DFT results

- TbRh3B2 (P6/mmm): GGA-PBE volume 13 Å³/atom
- PtBi2I (R-3m), no spin: r²SCAN volume 31 Å³/atom
- lithium metatitanate (Cmc2$_1$, no. 36): HSE volume 11 Å³/atom [measured: Li2TiO3 (C2/c): volume 8.86 Å³/atom (diffraction)]
- MnSO4 (Fdd2): r2SCAN+U volume 13 Å³/atom [measured: MnSO4 (Cmcm): volume 12.09 Å³/atom (diffraction)]
- Ag1 As1 Se2 (P2$_1$/c, no. 14): r²SCAN volume 28 Å³/atom [measured: Ag1 As1 Se2 (R-3m): volume 22.54 Å³/atom (diffraction)]
- Ba1 La2 O4 (Cc, no. 9): r2SCAN+rVV10 volume 17 Å³/atom
- In1 Na5 S4 (Pmmn, no. 59): r²SCAN volume 26 Å³/atom
- Cu1 Pt2 Ta1 (I4/mmm, no. 139): r²SCAN volume 15 Å³/atom
- Ba2CrS4 (P21/m): r²SCAN volume 27 Å³/atom
- manganous sulfide (P$\bar{3}$m1, no. 164): GGA-PBE volume 23 Å³/atom [measured: MnS (F-43m): volume 21.95 Å³/atom (diffraction)]
- IrAs3 (Im-3): GGA-PBE volume 20 Å³/atom [measured: volume 18.97 Å³/atom (diffraction)]
- ZnIn2SnN4 (I-42m): r²SCAN volume 15 Å³/atom
- Li3 Mn2 O5 (P$\bar{1}$, no. 2): r2SCAN+U volume 9 Å³/atom
- tellurium(VI) oxide (P4$_1$, no. 76): GGA-PBE volume 18 Å³/atom [measured: TeO3 (R-3c): volume 11.35 Å³/atom (diffraction)]
- Na4Au3 (P6/mmm): r²SCAN volume 22 Å³/atom
- Cr1 Li1 Se2 (R$\bar{3}$m, no. 166): GGA-PBE volume 19 Å³/atom
- As1 Co1 Sb1 (P2$_1$/c, no. 14): GGA-PBE volume 18 Å³/atom
- Be1 Ru1 (Pm$\bar{3}$m, no. 221): r2SCAN+rVV10 volume 11 Å³/atom
- alpha-copper diarsenate: r²SCAN volume 13 Å³/atom [measured: volume 12.40 Å³/atom (293 K, diffraction)]
- CuAgC6I2 (R3m): r2SCAN+rVV10 volume 17 Å³/atom
- Li2HfP2 (P-3m1): r²SCAN volume 17 Å³/atom
- Te (Cmmm): GGA-PBE volume 32 Å³/atom [measured: Te (P3121): volume 33.99 Å³/atom (diffraction)]
- LuNi$_2$ Laves phase: GGA-PBE volume 15 Å³/atom [measured: volume 14.81 Å³/atom (diffraction)]
- Br4 Cl2 Cs2 Pb1 (I4/mmm, no. 139): r2SCAN+rVV10 volume 34 Å³/atom
- Be1 Mg1 Te4 Zn2 (Pmn2$_1$, no. 31): r2SCAN+rVV10 volume 28 Å³/atom
- Cd1 O6 Pa2 (Immm, no. 71): r2SCAN+U volume 13 Å³/atom
- Ba1 Ge2 Ir1 P1 (I4mm, no. 107): r²SCAN volume 21 Å³/atom
- Co6 La2 Mg1 (I4$_1$/amd, no. 141): GGA-PBE volume 16 Å³/atom
- B1 K3 P2 (Immm, no. 71): GGA-PBE volume 30 Å³/atom [measured: B1 K3 P2 (C2/c): volume 29.20 Å³/atom (diffraction)]
- MnHfO3 (Pnma): r2SCAN+U volume 12 Å³/atom
- Ba1 Bi1 Cs1 (P$\bar{6}$2m, no. 189): r²SCAN volume 50 Å³/atom
- Ni1 O6 Rh1 Sr2 (C2/m, no. 12): r2SCAN+U volume 13 Å³/atom